{"formula": "cubanite (CuFe2S3)", "sg": "Pnma", "xc": "B3LYP", "spin moment of Fe [μB]": 3.49, "measured": "ordered moment 3.2 μB (orthorhombic cubanite, single crystal, for Fe, neutron diffraction)"}
{"formula": "CoP2", "sg": "P21/c", "xc": "r2SCAN meta-GGA", "volume [Å³ per atom]": 12.9}